rhombohedral ClGePYb (R3m) by rev-vdW-DF2 → volume per atom 23.9 Å3/atom
tetragonal NiO (P4$_{2}$/mnm) by WC → density of states N(E) averaged over approximately E$_{F}$ ± 0.2 eV 1.106 states/eV per atom
hexagonal CuIr (P$\bar{6}$m2), -1.5% uniaxial strain along [1-100] by PET-MAD-S 1.6 (machine-learned potential) → strain energy 3.094 meV/atom, σ (uniaxial, tension positive) -5.109 GPa
tetragonal CuGa$_{2}$In (P4/mmm) by vdW-DF-C09 → density of states N(E) averaged over approximately E$_{F}$ ± 0.2 eV 0.408 states/eV per atom, mean Fermi velocity ⟨v$_{F}$⟩ 12.39 10⁵ m/s
trigonal Bi$_{4}$SnTe$_{7}$ (P$\bar{3}$m1), -0.75% biaxial strain in the (0001) plane by rev-vdW-DF2 → strain energy 0.748 meV/atom, average in-plane stress (σ$_{xx}$ + σ$_{yy}$)/2 (tensile > 0) -0.470 GPa
rhombohedral Al$_{4}$AsSb$_{3}$ (R3m) by DFT (PBEsol) → volume per atom 27.7 Å3/atom
cubic CsF$_{3}$Tl (Fm$\bar{3}$m) by vdW-DF2 → volume per atom 23.7 Å3/atom
WC-type NbN (P-6m2), -0.8% biaxial strain in the (10-10) plane by PET-OMat-S (machine-learned potential) → strain energy 3.088 meV/atom, average in-plane stress (σ$_{xx}$ + σ$_{yy}$)/2 (tensile > 0) -5.778 GPa
Pt3NiGe2Si2 (Pm), +2% biaxial strain in the (100) plane by DFT (PBE) → volume per atom 15.8 Å3/atom
orthorhombic F$_{7}$NaV$_{2}$ (Cmmm) by DFT (r2SCAN) → largest on-site spin moment 1.860 Bohr magnetons
orthorhombic CO$_{6}$Si$_{2}$ (C222), at 2.5 GPa by AM05 → average electron effective mass 0.69 m₀
cubic AlP, -0.8% biaxial strain in the (001) plane by DFT (LDA) → direction-averaged hole mass m$_{h}$ (harmonic mean) 0.359 m₀
trigonal Se$_{4}$SnTi (P3m1) by PBE+D3(BJ) → volume per atom 23.5 Å3/atom
monoclinic Ag$_{3}$Au$_{3}$Sn$_{2}$ (Pm), +4.5% shear strain between [001] and [010] by PET-OMat-S (machine-learned potential) → strain energy 0.658 meV/atom, shear stress 0.329 GPa
hexagonal HfN$_{2}$Zr (P$\bar{6}$m2), +0.8% biaxial strain in the (0001) plane by PET-OMat-S (machine-learned potential) → volume per atom 12.1 Å3/atom
cuprite (Cu$_{2}$O) by DFT (r2SCAN) → bulk elastic modulus 127 GPa; vs measured: bulk modulus = 105 GPa
Ga$_{4}$In$_{2}$S$_{3}$Se$_{3}$, nanosheet, +6% uniaxial strain along a shortest lattice vector by r2SCAN+D3(BJ) (remark: doubtful) → ionisation energy 6.17 eV
cubic OSSn (P2$_{1}$3), +3% uniaxial strain along [110], other dimensions held by DFT (LDA) → strain energy 5.211 meV/atom, σ (uniaxial, tension positive) 3.438 GPa
B1 InN, on the lattice of ZrN by DFT (PBEsol) → bulk elastic modulus 243 GPa; vs measured: InN (rock-salt, Fm-3m): bulk modulus = 163 GPa (high-pressure phase, zero-pressure value, energy-dispersive XRD)
tetragonal Cd$_{5}$Se$_{4}$Te (I$\bar{4}$m2) by DFT (PBE) → calculated band gap 0.37 eV; vs measured: CdSe0.8Te0.2 (alloy, P63mc): band gap = 1.56 eV (film, optical absorption)
tetragonal Co$_{6}$Fe$_{6}$NiPt (P4mm), -1.5% uniaxial strain along [100] by DFT (PBE) → volume per atom 11.8 Å3/atom
trigonal CdMg$_{2}$Sb$_{2}$ (P$\bar{3}$m1) by PW91 → bulk elastic modulus 42 GPa
cubic Ni$_{3}$Si (Pm$\bar{3}$m) by DFT (PBE) (remark: doubtful) → density of states N(E) averaged over approximately E$_{F}$ ± 0.2 eV 0.480 states/eV per atom
trigonal AlInNSb (P3m1), +2% uniaxial strain along [0001] by DFT (PBE) → volume per atom 22.4 Å3/atom